Crystal, Space group, System, Method, Remark, Result, measured
cubic PdAl2, "Fm-3m, cubic", -, r2SCAN, doubtful, "near-Fermi-level density of states (DOS, window half-width ≈ 0.4 eV) 0.318 states/eV per atom", -
rock-salt lead(II) selenide, -, under 2 GPa pressure, r2SCAN, -, V/N 28.4 Å³/atom, "PbSe (Fm-3m) at ambient pressure: volume = 28.67 Å³/atom (298 K, diffraction)"
cubic FrCsTiCl6, "F-43m, cubic", -, optB86b-vdW, -, electron band mass 2.67 m0, -
LiAgTeBr6, R3, -, TASK, doubtful, electron band mass 3.47 m0, -
cubic NaRbTe, "F-43m, cubic", -, HSE06, -, formation energy -1.00 eV/atom, -
AgTaCl6, R-3, "+1.5% biaxial strain in the (0001) plane, other dimensions held", HSE06, -, calculated band gap Eg 3.41 eV, -
orthorhombic Mo3B4, "Immm, orthorhombic", -, PBEsol, -, "near-Fermi-level density of states (DOS, window half-width ≈ 0.2 eV) 0.434 states/eV per atom", -
monoclinic TaNbV3, "Cm, monoclinic", under 6 GPa pressure, SevenNet-0 (machine-learned potential), without LO-TO splitting, highest optical phonon frequency at Γ 234 cm^-1, -
tetragonal Mg3Au2Ag, "P4/mmm, tetragonal", constrained to the Mg3Ir2Ag lattice, r2SCAN, -, "near-Fermi-level density of states (DOS, window half-width ≈ 0.2 eV) 0.240 states/eV per atom; ħω_p (directional average) 8.420 eV; unscreened plasma energy in the basal plane 8.635 eV; Drude plasma frequency for light polarized along c 7.972 eV; directionally averaged resistivity–mean free path product 9.513 10⁻¹⁶ Ω m²; basal-plane ρλ 9.072 10⁻¹⁶ Ω m²", -
Pb3SnS3Se, R3m, -, HSE06, -, formation energy -0.52 eV/atom, -
Hf2PtSe2S2Te2, Cm, -, rVV10, -, formation energy -0.89 eV/atom, -
orthorhombic Hf2SeS, "Imma, orthorhombic", -, BEEF-vdW, -, V/N 19.3 Å³/atom, -
tetragonal Ga2Al2B3As7, "I-4m2, tetragonal", -, PBEsol, -, calculated min. direct gap 0.560 eV, -
orthorhombic Ga2Al2PAs3, "Amm2, orthorhombic", -, r2SCAN, -, mass per unit volume 4.200 g/cm^3; mean nearest-neighbor separation 2.415 Å; unit-cell edge length a 3.976 Å; lattice parameter b 7.952 Å; length of lattice vector c 11.23 Å; average As-site bond length (4 nearest neighbors) 2.446 Å, -
rhombohedral CsLi2SbBr6, "R-3, rhombohedral", -, PET-MAD-S 1.6 (machine-learned potential), -, elastic constant C44 4.38 GPa; Poisson's ratio (Hill) 0.294; isotropic aggregate VP 2.532 km/s; transverse sound velocity vt of the polycrystalline aggregate 1.368 km/s; Debye temperature from elastic constants 137.3 K, -
Cu2ZnSnS2Te2, Fmm2, at 4 GPa, r2SCAN, -, longest center-to-vertex distance in the Zn coordination polyhedron 2.585 Å; volumetric change -5.571 %, -
tetradymite (Bi2Te2S), R-3m, +3.38% shear strain between [1-100] and [0001], M06-HF, -, calculated min. direct gap 5.198 eV, "unstrained Bi2Te2S (R-3m): band gap = 0.22 eV (polycrystal, from the Seebeck coefficient against temperature)"
orthorhombic Be2C3, "Pnnm, orthorhombic", -, r2SCAN, -, lowest zone-centre optic mode frequency (negative when imaginary) 268.3 cm^-1; ⟨ε∞⟩ 6.853; long-wavelength refractive index n∞ averaged over polarisation directions 2.618, -
trigonal Sn3GeS2Se6, "P3m1, trigonal", -, optPBE-vdW, without LO-TO splitting, highest optical phonon frequency at Γ 307 cm^-1, -
monoclinic Ba3CoO6, "C2/m, monoclinic", constrained to the Ba3IrO6 lattice, PBEsol, doubtful: two programs disagree under PBEsol, maximum local spin moment 1.565 μB, -
orthorhombic In5AlAs6, "Pmm2, orthorhombic", -, PET-OMAD-S (machine-learned potential), -, V/N 27.3 Å³/atom, -
tetragonal Cu4ZrS4, "I-42m, tetragonal", -, PBEsol, -, elastic constant C13 68.72 GPa; elastic constant C33 122.2 GPa; elastic constant C44 34.86 GPa; Poisson's ratio (Hill) 0.314; isotropic aggregate VP 5.299 km/s; transverse sound velocity vt of the polycrystalline aggregate 2.758 km/s, -
WHfSe3Te, P3m1, on the lattice of WTiSe3Te, LDA, -, "near-Fermi-level density of states (DOS, window half-width ≈ 0.4 eV) 0.393 states/eV per atom", -
rhombohedral KIrS2, "R3m, rhombohedral", +1.5% uniaxial strain parallel to [0001], GW (G₀W₀@HSE06), -, calculated band gap Eg 2.47 eV, -